DFT results

HSE06 run on ScGa2AlN4 (space group Pmm2), +3% uniaxial strain along [100] finished: calculated minimum vertical band gap = 3.985 eV
DD-r2SCANH run on Sr3Sc2O6 (space group I4/mmm) finished: calculated minimum vertical band gap = 5.159 eV
HISS run on Pb2SnZnTe4 (space group Pm) finished: calculated minimum vertical band gap = 1.695 eV
r²SCAN run on RbCN (space group Pmmn), on the lattice of KCN finished: calculated minimum vertical band gap = 5.673 eV
revPBE0 run on ordered AlP0.5Sb0.5 (space group P3m1), -3% uniaxial strain along [11-20] finished: calculated minimum vertical band gap = 1.508 eV
mBJ run on NaLiZrSe3 (space group C2/m), +0.8% biaxial strain in the (001) plane finished: calculated minimum vertical band gap = 1.902 eV
HISS run on TeSe2 (space group Fdd2) finished: calculated minimum vertical band gap = 1.321 eV
HSE06 run on Ag2CdTiS2Se2 (space group Fmm2) finished: calculated minimum vertical band gap = 1.922 eV, harmonic mean of the directional hole effective masses = 0.856 m₀
evGW0@PBEsol run on ordered AlTe0.25Se0.25S0.5 (space group R3m), at 4 GPa finished: calculated minimum vertical band gap = 2.196 eV
HSE06 run on In2O3 (space group Pbcn), +3% biaxial strain in the (010) plane finished: calculated minimum vertical band gap = 2.333 eV, elastic strain energy = 19.55 meV/atom, ⟨σ∥⟩ (tension positive) = 8.141 GPa; vs measured: unstrained In2O3 (Ia-3): band gap 2.6 eV
mBEEF run on GeSiC2 (space group R3m), +3.6% shear strain between [1-100] and [0001] finished: calculated minimum vertical band gap = 2.125 eV
r²SCAN run on Li2MgSnSe4 (space group I-4) finished: calculated minimum vertical band gap = 2.298 eV; vs measured: Li2MgSnSe4 (orthorhombic diamond-like, Pmn21): band gap 2.62 eV (powder, 300 K, UV-vis-NIR diffuse reflectance)
HSE12 run on ordered Ge0.5Si0.5O2 (space group P222_1), on the lattice of SnSiO4 finished: calculated minimum vertical band gap = 6.283 eV
r²SCAN run on LN-type zinc metastannate, +4.5% uniaxial strain along [1-100] finished: calculated minimum vertical band gap = 1.798 eV; vs measured: unstrained ZnSnO3 (R3c): band gap 3.4 eV
r²SCAN run on Mg3Hg2ZnS6 (space group P3m1) finished: calculated minimum vertical band gap = 0.983 eV
SCAN0 run on CsInZrF6 (space group C2) finished: calculated minimum vertical band gap = 5.969 eV
SOGGA run on yttrium tantalate (space group P2/c), on the lattice of LaTaO4 finished: calculated minimum vertical band gap = 4.217 eV; vs measured: unstrained YTaO4 (C2/c): band gap 5.0 eV (transmittance)
GW (G₀W₀@r2SCAN) run on Sr3Ga3Ge2SbO14 (space group P321), +3% biaxial strain in the (0001) plane, other dimensions held finished: calculated minimum vertical band gap = 5.333 eV
HSE06 run on ordered CuIn0.5Ga0.5TeSe (space group Fmm2) finished: calculated minimum vertical band gap = 0.566 eV, harmonic mean of the directional hole effective masses = 0.199 m₀
HSE03 run on ordered Mg0.5Zn0.5Se (space group P-4m2), at 6 GPa finished: calculated minimum vertical band gap = 3.052 eV
QSGW run on ordered Ga0.75Al0.25P0.5Sb0.5 (space group Cmm2), +4.5% uniaxial strain along [001] finished: calculated minimum vertical band gap = 1.058 eV
LAK run on Ba2Sb2O5 (space group P2_1/c) finished: calculated minimum vertical band gap = 2.351 eV
HSE06 run on Na2CaGeCl6 (space group R3), at 0.5 GPa finished: calculated minimum vertical band gap = 5.067 eV
M11 run on LaYCu2S4 (space group P-3m1), +1.5% biaxial strain in the (11-20) plane finished: calculated minimum vertical band gap = 8.127 eV
optPBE-vdW run on ordered LaGaTe0.5Se1.5 (space group Pm) finished: calculated minimum vertical band gap = 0.991 eV
TASK run on ZnAlSbTe (space group R3m) finished: calculated minimum vertical band gap = 2.300 eV
HSE12s run on tetradymite-type Sb2SeTe2, at 1 GPa finished: calculated minimum vertical band gap = 0.182 eV; vs measured: Sb2SeTe2 (R-3m) at ambient pressure: band gap 0.34 eV (296 K, optical transmission)
HLE17 run on MgZrIrIn (space group F-43m), +3% biaxial strain in the (001) plane finished: calculated minimum vertical band gap = 0.901 eV
DSH run on ScInN2 (space group Pmma) finished: calculated minimum vertical band gap = 2.292 eV
HSE06 run on ordered ZnS0.5Se0.5 (space group P-4m2) finished: calculated minimum vertical band gap = 2.779 eV
HISS+SOC run on CdAl2SeTe3 (space group P1), on the lattice of ZnAl2SeTe3 finished: calculated minimum vertical band gap = 2.802 eV
HSE06 run on YScIn2N4 (space group R-3m), -0.8% uniaxial strain along [0001] finished: calculated minimum vertical band gap = 3.191 eV